Simulation summary

Q: What does PBE give for rock-salt hafnium nitride?
A: The bulk elastic modulus is 270 GPa.
Experiment gives it a bulk modulus of 306 GPa (rock salt, from single-crystal elastic constants).

Q: What does PBE give for AsNbO4 (Pna2_1, No. 33) (+2.4% uniaxial strain along [001])?
A: The harmonic mean of the directional hole effective masses is 4.393 m_e.

Task: estimate the PBEsol result for LiCdP (F-43m, No. 216) (on the lattice of LiZnP).
Answer: average distance from each atom to its closest neighbor 2.457 angstrom and mean distance d_avg of the 4 nearest atoms from the Cd site 2.457 angstrom

Q: What does PBE+D3 give for Sn6PbSi3 (Cm, No. 8) (remark: doubtful: it includes the strain energy of another functional's geometry)?
A: The formation energy per atom is 0.1 eV/atom.

Task: estimate the PBE result for a sheet of In2SeS (+1.2% biaxial strain in its plane) (remark: doubtful).
Answer: ionization potential (IP) 6.3 eV

Task: estimate the PET-OMat-S (machine-learned potential) result for lanthanum aluminum germanide (P-6m2, No. 187).
Answer: formation energy per atom -0.7 eV/atom

Task: estimate the optB88-vdW result for Sb2Sr2MgFe2O8 (I4/mmm, No. 139) (remark: doubtful: the average over energy may be far from the value at the Fermi level itself, and can even change the other way).
Answer: DOS within ~0.4 eV of E_F 0.294 states/eV per atom and degree of spin polarisation around E_F -49.01 %

Task: estimate the GFN1-xTB (tight binding) result for wurtzite gallium nitride.
Answer: C44 42.46 GPa, ν (Hill average) 0.269, H_V (empirical estimate) 7.979 GPa, v_L (polycrystal) 5.582 km/s, polycrystalline shear wave velocity 3.139 km/s and θ_D^el 442.7 K
In the lab, it shows a C44 of 105 GPa (298 K), a Poisson's ratio of 0.183 (298 K), a microindentation hardness of 12 GPa (300 K), a longitudinal speed of sound of 7.799 km/s (single crystal, average of measured single-crystal elastic constants), a transverse speed of sound of 4.44 km/s (from the single-crystal elastic constants) and a Debye temperature of 600 K (298 K).

Q: What does LDA give for VSn2 (Fddd) (+0.8% uniaxial strain along [010])?
A: The DOS within ~0.4 eV of E_F is 0.693 states/eV per atom.

Task: estimate the LDA result for ScGaN2 (P-3m1).
Answer: formation energy per atom -1.6 eV/atom

Task: estimate the vdW-DF-cx result for ordered TiCl1.5I1.5 (Pm, No. 6) (+1.5% uniaxial strain along [010]).
Answer: largest on-site spin moment 0.001 μB, energy relative to the unstrained structure 0.964 meV atom⁻¹ and uniaxial stress (+ tensile, − compressive) 0.871 GPa

Task: estimate the rev-vdW-DF2 result for WMoTe4 (P-6m2) (remark: without LO-TO splitting).
Answer: ω_max(Γ) 279 cm^-1